crystal  space group  system  theory  remark  result  expt.
Cu2Ni  Fm-3m  Ga atom occupying a Cu lattice site (GaCu), substituted fraction x = 1/16  GGA-PBE  -  lattice constant a 5.509 Å; mean distance from the doped site to its 4 nearest neighbours 2.364 Å; change in volume per atom 0.975 %  -
Cr2BaAs2  I4/mmm  -  DFT-LDA  not the ground state  density of states within about 0.2 eV of the Fermi level 0.804 states/eV per atom; spin polarisation near the Fermi level -15.38 %; largest spin moment on one atom 2.008 μB  ordered moment = 1.88 μB (for Cr, at 2 K, by neutron diffraction, on a powder)
TaNbP2  Cm  neutral Ta vacancy (site 1 of 2), 24-atom cell  GGA-PBE  -  mean outward shift of the defect site's first shell of neighbours -0.031 Å; largest shift of a host atom 0.074 Å  -
AlSc5N6  P31m  -  GGA-PBE  doubtful: it includes the strain energy of another functional's geometry  formation energy -1.69 eV/atom  -
RuC2  Pmmn  (100) surface, thickness t = 5.1 Å  r²SCAN  doubtful: the cells may differ in a second way, such as a distortion that only some of them made, so their differences needn't come from the stated change  surface energy 3.12 J/m2  -
M'-yttrium orthotantalate  P2/c  neutral Y-on-Ta antisite defect (YTa), supercell size: 24 atoms  HSE  -  computed widest gap near the Fermi level 3.553 eV; computed gap between filled and empty levels 1.947 eV; net spin moment of the cell 2 μB; largest spin moment on one atom 0.580 μB  undoped YTaO4 (P2/c): band gap = 5.1 eV (powder, absorption edge and luminescence excitation)
AlCuTi2  Pmmm  neutral Cu vacancy (VCu), 32-atom simulation cell, with respect to the elemental phases  WC  doubtful: it includes the strain energy of another functional's geometry  formation energy 2.20 eV  -
ordered GeS0.5Te0.5  Pm  neutral Ge-on-Te antisite defect (GeTe), supercell size: 32 atoms  mBJ  -  computed gap between filled and empty levels 0.000 eV  -
vulcanite cupric telluride  Pmmn  Bi atom occupying a Te lattice site (BiTe), 6.25% Bi doping  PBE+D3(BJ)  -  density of states within about 0.4 eV of the Fermi level 0.360 states/eV per atom  -
ordered Bi2S1.5Se1.5  -  2D form  DFT-LDA  doubtful: it includes the strain energy of another functional's geometry  formation energy -0.30 eV/atom  -
Heusler InCu2Lu  Fm-3m  (110) surface, thickness t = 7.0 Å  GGA-PBE  -  work function 3.92 eV  -
Hf3Zr2C5  Immm  -  SevenNet-l3i5 (machine-learned potential)  -  bulk modulus 232 GPa  -